{"formula": "trigonal elemental selenium", "sg": "P3221", "xc": "r2SCAN+D3(BJ)", "cell volume per atom [Å³/atom]": 27.0, "measured": "volume 27.26 Å³/atom (diffraction)"}
{"formula": "LiSbOSe", "sg": "R3m", "xc": "vdW-DF-C09", "cell volume per atom [Å³/atom]": 17.3}